Simulation summary

At the hybrid DFT (HSE06) level, Ni2V2O7 (space group #43) shows a HSE06-calculated average altermagnetic (AM) splitting of opposite-spin bands of 0.050 eV. According to r2SCAN+rVV10, CdAlGeAs3 (space group #122) has a ρ_calc of 5.02 g cm⁻³, an energy relative to the most stable decomposition products of 19 meV per atom and an atomisation energy per atom of 3.32 eV atom⁻¹. At the hybrid DFT (HSE06) level, BaSr2Tc3O9 (space group #74) shows a formation energy per atom of -2.27 eV atom⁻¹. According to DFT (r2SCAN), the (0 0 1) surface plane of Zr4RuSi4 (space group #12) has a WF of 3.86 eV. According to DFT (r2SCAN), the (20-21) surface plane of FeCoP (space group #189) has a surface formation energy of 1.84 J m-2. According to r2SCAN+U, TiNb2O5 (space group #2) has a calculated bandgap of 0.39 eV. At the r2SCAN+rVV10 level, Hf3P4 (space group #12) shows a ρ_calc of 8.86 g cm⁻³, an energy relative to the most stable decomposition products of 261 meV per atom, an atomisation energy per atom of 5.91 eV atom⁻¹ and a N(EF) of 0.39 per eV per atom. According to DFT (r2SCAN), Hf3W3Tc3Zn (space group #99) has an incompressibility of 206 GPa. According to DFT (r2SCAN), LaFe2Si2 (space group I4/mmm) has a formation energy per atom of -0.48 eV atom⁻¹. At the DFT (r2SCAN) level, Ti3Si (space group #82) shows a formation energy per atom of -0.51 eV atom⁻¹. According to DFT (r2SCAN), Tc5Au9Tl26 (space group #11) (no spin) has a mean atomic volume of 25.9 Å³/atom. At the r2SCAN+U level, NiPd2F6 (space group #193) shows a calculated smallest valence-to-conduction band separation at the same k-point of 1.99 eV. At the DFT (r2SCAN) level, ZnIrMoS4 (space group #44) shows a mean atomic volume of 18.2 Å³/atom. Measurements on Bi2PdO4 (I4cm) find a volume of 15.69 Å³/atom (diffraction). According to r2SCAN+rVV10, Bi2PdO4 (space group #14) has a mean atomic volume of 15.0 Å³/atom. According to r2SCAN+U, Cr2ZrO4 (space group #88) has a ρ_calc of 5.76 g cm⁻³ and an energy relative to the most stable decomposition products of 108 meV per atom. At the DFT (r2SCAN) level, Co6B (space group #63) shows a largest atomic magnetic moment of 2.06 μ_B, a saturation magnetization of 1.71 T, a modulus of the electron spin polarization P(EF) of 67 % and an energy by which FM order is favored over the best competing order of 128 meV per magnetic atom. At the DFT (r2SCAN) level, Zn3N2 (space group #166) shows a total magnetic moment per atom of 0.00 μB per atom. According to DFT (r2SCAN), ZnAl2SiN4 (space group #36) (no spin) has a formation energy per atom of -1.27 eV atom⁻¹. According to DFT (r2SCAN), PrMn2Si2 (space group I4/mmm) (remark: 4f levels left out) has a calculated bandgap of 0.00 eV. At the r2SCAN+rVV10 level, ZrNiP (space group #109) shows a mean atomic volume of 14.7 Å³/atom. In the lab, MgO (Fm-3m) shows a band gap of 7.83 eV. According to r2SCAN0, periclase (MgO) has a calculated bandgap of 8.11 eV. In the lab, Cd0.5Ca0.5O (alloy, Fm-3m) shows an optical gap of 2.83 eV. At the hybrid DFT (HSE06) level, CaCdO2 (space group #166) shows a calculated bandgap of 3.41 eV. According to DFT-PBEsol, CsRbTe (space group #189) has a modulus of rigidity of 7 GPa and an elastic modulus (E) of 18 GPa. According to DFT (r2SCAN), CsPF6 (space group #216) has a modulus of rigidity of 1 GPa and an elastic modulus (E) of 4 GPa.